Compound & Symmetry & Case & experimental value & Theory & Remark & Result \\
\hline
Y3Sc4N7 & R-3m & R-3m order with 14% unlike pairs & - & optB88-vdW & doubtful: it includes the strain energy of another functional's geometry & E − E(R3m ordering) 1.391 meV atom⁻¹ \\
lanthanum niobate (LaNbO4) & P2/c, monoclinic & in the YNbO4 lattice & - & r2SCAN meta-GGA & - & arithmetic mean of the Voigt and Reuss shear moduli 72.12 GPa; E_VRH 195.8 GPa; Poisson's ratio (Voigt–Reuss–Hill average) 0.357; aggregate compressional wave velocity VP 6.958 km/s; polycrystalline shear wave velocity 3.281 km/s \\
Sr2Dy2V4O11 & Cmmm & - & - & PBE+U & - & unit-cell parameter a 8.142 Å; unit-cell edge length b 15.48 Å; lattice constant c 3.767 Å \\
BaFe2O4 & P6322 & - & BaFe2O4 (gamma, stuffed tridymite, orthorhombic Cmc2_1, Cmc21): ordered moment 3.74 μB (for Fe, 300 K, neutron powder diffraction) & GGA-PBE & - & largest atomic spin magnetic moment 3.625 Bohr magnetons \\
TiS2 & P63mc & - & TiS2 (C2/m): volume 39.12 Å³/atom (diffraction) & optB88-vdW & - & atomic volume 20 Å³/atom \\
SnWS2Se2 & P2/m, monoclinic & - & - & LDA (VWN) & - & density of states N(E) averaged over approximately EF ± 0.2 eV 0.411 states/eV per atom \\
hexagonal NiSe & P63/mmc & - & volume 15.55 Å³/atom (diffraction) & r2SCAN+rVV10 & - & atomic volume 15 Å³/atom \\
GaAl2N3 & P3m1, trigonal & biaxially strained by +3% in the (0001) plane & GaAl2N3 (alloy, P63mc): band gap 4.87 eV (film, optical transmittance and reflectance) & PBE0@PBE & - & calculated VBM–CBM gap 4.4 eV \\
Rb3BrI2 & P4/mmm, tetragonal & in the Cs3BrI2 lattice & - & GGA-PBEsol & - & calculated VBM–CBM gap 3.1 eV \\
Ba2SrTi3O9 & Cmmm, orthorhombic & +1.2% uniaxial deformation along [100] & - & GGA-PBE & - & energy relative to the unstrained structure 1.454 meV atom⁻¹; stress along the uniaxial loading direction (positive for tension) 3.179 GPa \\
Ag2CoAlF7 & Imma, orthorhombic & - & - & PBE+U & - & formation energy -2.5 eV/atom \\
TiPS3 & R-3, rhombohedral & biaxially strained by +2% in the (0001) plane & - & PBE+D3(BJ) & - & unit-cell parameter a 5.979 Å; lattice constant c 17.92 Å; crystal density 3.143 g/cc; mean nearest-neighbor separation 2.160 Å; min. P–1NN distance 2.076 Å; longest P–neighbour distance in the first coordination sphere 2.205 Å \\
FeZnSSe & Cm, monoclinic & biaxially strained by +2.4% in the (001) plane & - & vdW-DF-cx & - & largest atomic spin magnetic moment 3.252 Bohr magnetons \\
Cr2MnSb3 & P-3m1 & +0.5% biaxial strain in the (0001) plane & - & GGA-PBEsol & - & atomic volume 19 Å³/atom \\
Mo3ReS8 & Pmm2 & - & - & optB86b-vdW & - & calculated VBM–CBM gap 0.0 eV \\
thallium (Tl) & Fm-3m, cubic & - & Tl (P63/mmc): volume 28.57 Å³/atom (297 K, diffraction) & DFT-LDA & - & atomic volume 28 Å³/atom \\